DFT results

DFT-r2SCAN predicts that In₈N₇As (space group Cm) (remark: doubtful: the k-mesh, or the interpolation on it, may be too coarse) has a cell volume per atom of 16.9 A^3/atom. DFT-r2SCAN predicts that Ba₃BPO₇ (space group P6₃mc) has a cell volume per atom of 16.2 A^3/atom. DFT-PBEsol gives Bi2RuFeO6 (space group C2/m) (at 3 GPa) (remark: doubtful) a cell volume per atom of 11.8 A^3/atom. DFT-PBE predicts that RhCo4Ni (space group Cm) has a cell volume per atom of 11.5 A^3/atom. PET-OMat-S (machine-learned potential) predicts that cubic BaTiO3 (space group Pm-3m) has a cell volume per atom of 13.1 A^3/atom. When BaTiO3 (Pm-3m) is measured, the volume is 13.61 Å³/atom (diffraction). DFT-PBEsol predicts that CdMnPI (space group Cm) (+1% (001) biaxial strain) has a cell volume per atom of 24.0 A^3/atom. DFT-PBEsol gives ThReB4 (space group Cmmm) (-1% biaxial strain in the (001) plane) a cell volume per atom of 10.8 A^3/atom. DFT-r2SCAN gives Ag₂Nb₈O₂₁ (space group C2/m) a cell volume per atom of 11.3 A^3/atom. DFT (LDA) gives rock-salt magnesium oxide a cell volume per atom of 9.0 A^3/atom. Experimentally, it has a volume of 9.28 Å³/atom (77 K, diffraction). DFT-PBE predicts that GaAl₅PAs₅ (space group P3m1) (-0.75% (0001) biaxial strain) has a cell volume per atom of 18.3 A^3/atom. DFT-PBEsol predicts that ZrRu₃C (space group Pm-3m) has a cell volume per atom of 13.3 A^3/atom. DFT-PBEsol gives LiSbS2 (space group R-3m) (-1% uniaxial strain along [11-20]) a cell volume per atom of 19.7 A^3/atom.